Simulation summary

Compound & Space group & Case & Functional & Remark & Result & measured \\
\hline
Tl2HgSiSe4 & I-42m & +1.5% (100) biaxial strain & GGA-PBEsol & - & V/N 26.6 Å^3/atom & - \\
NaScBi2O6 & R3 & +1.5% (0001) biaxial strain & r2SCAN+D3(BJ) & - & V/N 14.0 Å^3/atom & - \\
RhClIBr & C2 & - & HSE06+D3 & - & average distance between I and its 2 nearest neighbours 2.618 angstrom; average distance between Br and its 2 nearest neighbours 2.483 angstrom & - \\
ScCuSSe & P3m1 & - & MS1 & - & E_f -1.25 eV per atom & - \\
2H-BaNiO3 & P63/mmc & -3% strain applied along the [0001] axis & HSE & - & lowest Γ-point phonon frequency excluding acoustic modes (imaginary reported as negative) 48.23 1/cm & - \\
Al6P5As & P-4m2 & +1.6% strain applied along the [001] axis & WC & - & strain energy 1.353 meV/atom; applied uniaxial stress (σ > 0 for tension) 1.338 GPa & - \\
H6O2ICl & R3m & - & SevenNet-l3i5+D3(BJ) (machine-learned potential) & - & V/N 14.1 Å^3/atom & - \\
GeSeS & P2/m & - & DFT-LDA & - & V/N 20.1 Å^3/atom & - \\
InGaAs2O8 & C2 & - & r²SCAN & - & electron effective mass m* 0.45 m₀ & - \\
chalcopyrite MgSiAs2 & I-42d & at 0.5 GPa & r2SCAN+D3(BJ)-ATM & - & static relative permittivity 10.7 & - \\
PtCuAgZn & P4mm & - & r²SCAN & - & theoretical density 12.56 g/cc; average distance from each atom to its closest neighbor 2.587 angstrom; lattice parameter a 2.874 angstrom; c lattice constant 6.916 angstrom; ⟨d⟩ from the Cu site to its 12 NNs 2.698 angstrom & - \\
ScNbAl4 & F-43m & - & MS1 & - & E_f -0.41 eV per atom & - \\
Co2RuSn & Fm-3m & - & HSE12s & doubtful: the cell is unstable against strain in DFT & bulk modulus 131 GPa & - \\
Zr3NiO & Cmcm & +2% (001) biaxial strain & r²SCAN & - & V/N 16.5 Å^3/atom & - \\
Sc2InAl2N5 & R-3m & at p = 4 GPa & PET-OMAD-S (machine-learned potential) & - & κl,avg (300 K) 13.37 W m-1 K-1; phonon thermal conductivity κph in the plane normal to c at 300 K 15.13 W m-1 K-1; lattice thermal conductivity parallel to c (300 K) 9.847 W m-1 K-1; κl,avg (300 K, no isotope scattering) 13.38 W m-1 K-1 & - \\
4H-Ag & P63/mmc & -2.4% strain applied along the [11-20] axis & r²SCAN & - & calculated energy band gap 0.00 eV & unstrained Ag (Fm-3m): band gap 0 eV (a metal, no gap) \\
hexagonal CdSe & - & +1.12% [1-100]/[0001] shear strain & GGA-PBEsol & - & lowest Γ-point phonon frequency excluding acoustic modes (imaginary reported as negative) 32.98 1/cm; κl,avg (300 K) 7.218 W m-1 K-1; lattice thermal conductivity parallel to c (300 K) 7.615 W m-1 K-1; κl,avg (300 K, no isotope scattering) 7.402 W m-1 K-1 & unstrained CdSe (P63mc): thermal conductivity 7.498 W/(m K) (295 K, photopyroelectric diffusivity and effusivity); unstrained CdSe (hexagonal, point group 6mm, P63mc): thermal conductivity 6.9 W/(m K) (single crystal, along c, 293 K) \\
Na3AuSe2 & R-3c & - & WC & - & elastic stiffness c13 15.89 GPa; elastic stiffness c33 67.18 GPa; elastic stiffness c44 12.61 GPa; polycrystalline Poisson's ratio ν (Hill average) 0.294; polycrystalline longitudinal sound velocity 3.050 km s⁻¹; vt (polycrystal) 1.648 km s⁻¹ & - \\
ZnAl2SnN4 & Pm & - & GW (G₀W₀@r2SCAN) & - & calculated smallest direct gap 2.395 eV & - \\
ordered Cd0.4Hg0.6Te & R3m & -2% (0001) biaxial strain & Stillinger-Weber (force field) & - & strain energy 6.359 meV/atom; avg. in-plane stress (+ = tension) -1.540 GPa & - \\
BaHgSbH & P4/nmm & same cell size and shape as BaHgAsH & HSE & doubtful: it relaxed to a cell whose proportions differ from the given one's by over 8% & calculated energy band gap 0.00 eV & - \\
ZrRhAs & F-43m & - & r²SCAN & - & static relative permittivity 21.4 & - \\
MgLa2Y & P4/mmm & - & DFT-LDA & - & E_f -0.02 eV per atom & - \\
Ti2TaSn & Fm-3m & - & MACE-MPA-0 (machine-learned potential) & without LO-TO splitting & highest-frequency Γ mode without LO–TO splitting 238 1/cm & - \\